First-principles data

Crystal, Symmetry, Case, Functional, Result, lab value
NaAlTe2, #140, -, r2SCAN+rVV10, calculated band gap 1.72 eV, -
KBiTe2, #166, -, r²SCAN, electron effective mass m* 0.19 m_e, -
TlF3, #167, -, r2SCAN+rVV10, volume 15.0 A^3/atom, TlF3 (Pnma): volume 12.25 Å³/atom (diffraction)
CoPa2O6, P-3m1, -, r2SCAN+U, total magnetic moment per atom 0.00 Bohr magnetons per atom, -
VReCl6, #162, element: Re, PBEsol+U+V, average linear-response Hubbard U 2.70 eV; average metal–ligand intersite Hubbard V from linear response 0.02 eV; d character of the VBM (PBEsol+U+V) 46 %, -
K2CaCrCl6, P-1, -, r2SCAN+rVV10, total magnetic moment per atom 0.00 Bohr magnetons per atom, -
LaWMo3N5, Pmmm, -, r²SCAN, formation energy from the elements -0.82 eV atom⁻¹, -
HgCd2I6, #121, -, PBE, formation energy from the elements -0.52 eV atom⁻¹, -
CdI2-type MnI2, -, -, HSE06, volume 38.1 A^3/atom, -
NiRhTe4, C2/m, -, r2SCAN+rVV10, formation energy from the elements -0.35 eV atom⁻¹, -
RaBaCo2O6, Pmc21, -, r²SCAN, volume 15.7 A^3/atom, -
Zr5InPb3, #193, -, r²SCAN, ρ 9.59 g/cm3; ΔE vs. competing phases -17 meV atom⁻¹; crystal binding energy relative to isolated atoms 4.78 eV atom⁻¹; N(E_F) 0.58 per eV per atom, -
β-Li3N, P63/mmc, -, "diffusion Monte Carlo on cohesion (with LDA's fixed nodes, against r2SCAN)", diffusion Monte Carlo correction to the cohesive energy 0.02 eV atom⁻¹, -
AgF2, #65, -, r²SCAN, volume 15.2 A^3/atom, AgF2 (Pbca): volume 13.59 Å³/atom (diffraction)
Ba2NiIrO6, #12, -, r2SCAN+U, E(lowest non-FM order) − E(FM) -32 meV per magnetic atom, -
LiVO3, #64, -, HSE06, calculated band gap 4.60 eV, "LiVO3 (C2/c): band gap 3.1 eV (powder, 295 K, diffuse reflectance)"
Ba3FeRuO7, I4mm, -, r²SCAN, formation energy from the elements -2.29 eV atom⁻¹, -
UAsP, #129, -, r²SCAN, ρ 9.31 g/cm3; crystal binding energy relative to isolated atoms 4.77 eV atom⁻¹; N(E_F) 0.374 per eV per atom, -
NiMnI2, R3m, -, r2SCAN+rVV10, formation energy from the elements -0.32 eV atom⁻¹, -
CaMnC, P4/nmm, -, r²SCAN, largest atom-resolved magnetic moment 1.88 μB; μ_0M_s 0.00 T; magnitude of the spin polarization at the Fermi level 0.0 %; E(lowest non-FM order) − E(FM) -12.3 meV per magnetic atom, -
Cs3CoFeO5, #11, -, r2SCAN+U, formation energy from the elements -1.50 eV atom⁻¹, -
Li2CoGeO4, #7, -, PBE, total magnetic moment per atom 0.00 Bohr magnetons per atom, -
LaYOSe2, #11, -, HSE06, calculated minimum direct band gap 2.65 eV, -
ZnH4C4O4, #5, -, PBE, ρ 2.03 g/cm3; ΔE vs. competing phases 96 meV atom⁻¹; crystal binding energy relative to isolated atoms 4.93 eV atom⁻¹, -
BaHgO2, P-31m, -, r2SCANh, calculated band gap 3.31 eV, -
BaFe2Se4, #87, -, r²SCAN, ρ 5.14 g/cm3; ΔE vs. competing phases -80 meV atom⁻¹; crystal binding energy relative to isolated atoms 4.09 eV atom⁻¹, -
Ta3Co8Si3, Fm-3m, no spin, r²SCAN, formation energy from the elements -0.35 eV atom⁻¹, -
EuCdBr4, #10, -, r2SCAN+rVV10, ρ 5.06 g/cm3; ΔE vs. competing phases 59 meV atom⁻¹; crystal binding energy relative to isolated atoms 3.24 eV atom⁻¹; N(E_F) 0.12 per eV per atom, -
CaSiAs2, #122, -, r2SCANh, volume 24.1 A^3/atom, -
NaCrI3, #62, -, r2SCAN+rVV10, ρ 4.82 g/cm3; ΔE vs. competing phases 53 meV atom⁻¹; crystal binding energy relative to isolated atoms 2.74 eV atom⁻¹; N(E_F) 0.20 per eV per atom, -
I2O5, #4, -, r2SCAN+D4, ρ 4.83 g/cm3, I2O5 (P21/c): density 4.98 g/cm³ (298 K)
MgPd2Al, #225, ISPIN = 1, r²SCAN, volume 14.8 A^3/atom, -